How well do first-principles methods describe C2H10Br2N4OS2 (P2/c)?

Volume: calculated: r²SCAN+rVV10 12.19 Å³/atom | experiment: 12.67 Å³/atom (130 K, diffraction)